First-principles data

| Crystal | Space group | Functional | Remark | Highest optical phonon frequency at Γ [cm^-1] | experimental value |
|---|---|---|---|---|---|
| Al₆PAs₂Sb₃ | #156 | GGA-PBEsol | without LO-TO splitting | 424 | - |
| delafossite CuInO2 | R-3m | HISS | without LO-TO splitting | 705 | highest zone-centre phonon 678 cm⁻¹ (3-layer polytype, powder, Raman) |